orthorhombic MnCo₂B₄ in Immm, No. 71 (uudd state) was studied in DFT (LDA), where its magnetic moment equals 0.00 μB per atom.
orthorhombic Mn₅Ga in Cmmm, No. 65 was studied in DFT (r2SCAN) (remark: doubtful), where its magnetic moment equals 0.39 μB per atom.
Within M05-2X, tetragonal La₂CrAlO₆ in P4/mmm, No. 123 (in the unit cell of Ac₂CrAlO₆) is found to have a magnetic moment of 0.30 μB per atom.
Within DFT (PBEsol), monoclinic CoNi₂ in C2/m, No. 12 (-3% axial strain along [010] at fixed cross-section) is found to have a magnetic moment of 0.95 μB per atom.
Within DFT (PBEsol), hexagonal Y₃CoInS₇ in P6₃, No. 173 is found to have a magnetic moment of 0.08 μB per atom.
Within WC, orthorhombic CsRbNiBr₅ in Imm2, No. 44 (in the unit cell of CsRbNiCl₅) is found to have a magnetic moment of 0.12 μB per atom.
CoCu5 in Cmmm (at 5 GPa) was studied in DFT (r2SCAN), where its magnetic moment equals 0.29 μB per atom.
Within WC, tetragonal VPd₆In in P4/mmm, No. 123 (P = 2.5 GPa) is found to have a magnetic moment of 0.06 μB per atom.
Within sX-LDA, monoclinic BaCuNiF₆ in C2, No. 5 is found to have a magnetic moment of 0.33 μB per atom.
cubic Sc₃CrN in Pm-3m, No. 221 was studied in DFT (PBEsol) (remark: not the ground state), where its magnetic moment equals 0.73 μB per atom.
tetragonal Fe₂Mg₂OTe₃ in P-4m2, No. 115 (ferromagnetic alignment) was studied in hybrid DFT (HSE06), where its magnetic moment equals 0.98 μB per atom.
Within optB88-vdW, orthorhombic Co₂NiRuAl₄ in Pmm2, No. 25 is found to have a magnetic moment of 0.03 μB per atom.
tetragonal GdSn₃ in P4/mmm, No. 123 (-0.5% [110] uniaxial strain) was studied in DFT (r2SCAN), where its magnetic moment equals 0.00 μB per atom.
Experiment gives UAsTe (I4/mmm) a saturation moment per atom of 0.43 μB (magnetization). tetragonal UAsTe in P4/nmm, No. 129 was studied in PBEsol+SOC, where its magnetic moment equals 0.60 μB per atom.
Within hybrid DFT (HSE06), monoclinic TiV₂NbO₈ in P2/m, No. 10 is found to have a magnetic moment of 0.25 μB per atom.
Within BEEF-vdW, monoclinic VSeS in Pm, No. 6 (in the unit cell of TaSeS) is found to have a magnetic moment of 0.33 μB per atom.